Calculated properties

| Crystal | Space group | Case | lab value | Functional | Remark | Result |
|---|---|---|---|---|---|---|
| PdAu2In3 | R3m | +1% biaxial strain in the (0001) plane | - | DFT (PBE) | doubtful | strain energy 1.121 meV per atom |
| CrMoC2 | R-3m | - | - | DFT (PBEsol) | - | density of electronic states g(E) within roughly 0.2 eV on either side of the Fermi level 0.571 states/eV per atom; average vF 3.591 10⁵ m/s; near-EF spin polarization 29.33 %; max. atomic spin moment ms 1.664 μB |
| orthorhombic Al4P3As | Amm2 | - | - | PET-OMat-S (machine-learned potential) | - | formation energy from the elements -0.6 eV/atom |
| GeBiSbTe4 | - | atomically thin sheet, +2% equibiaxial in-plane strain | - | DFT (PBE) | - | lowest Γ-point phonon frequency excluding acoustic modes (imaginary reported as negative) 25.52 cm⁻¹ |
| monoclinic LuSbAs | C2 | - | - | PET-OMat-S (machine-learned potential) | - | bulk modulus B0 68 GPa |
| B1 indium nitride | - | - | InN (P63mc): volume = 15.39 Å³/atom (diffraction) | rSCAN | - | atomic volume 13 Å³/atom |
| NaGaSSe | - | atomically thin sheet | - | DFT (PBE) | doubtful | E_vac − EF 6.5 eV |
| In3GaPSb3 | Pmm2 | +3.6% uniaxial strain along [001] | - | DFT (PBE) | - | unit-cell edge length a 4.435 angstrom; lattice parameter b 4.468 angstrom; lattice parameter c 13.16 angstrom; crystallographic density Dx 5.158 g/cm^3; avg. NN distance rNN 2.734 angstrom; minimum distance from In to its nearest neighbors 2.663 angstrom |